Computed values

* Cu2Sb-type MnAlGe, (110) in-plane biaxial strain of -2%: r²SCAN+rVV10 calculated bandgap 0.00 eV; vs measured: unstrained MnAlGe (P4/nmm): band gap 0 eV (metallic, no gap)
* Ag2CdSiSe3Te [#8]: DFT (PBEsol) calculated bandgap 0.23 eV
* TaNi5 [#65], at the lattice parameters of VNi5: PBEsol+SOC calculated bandgap 0.00 eV
* Na4KI5 [Immm]: GW (G₀W₀@r²SCAN) calculated bandgap 5.92 eV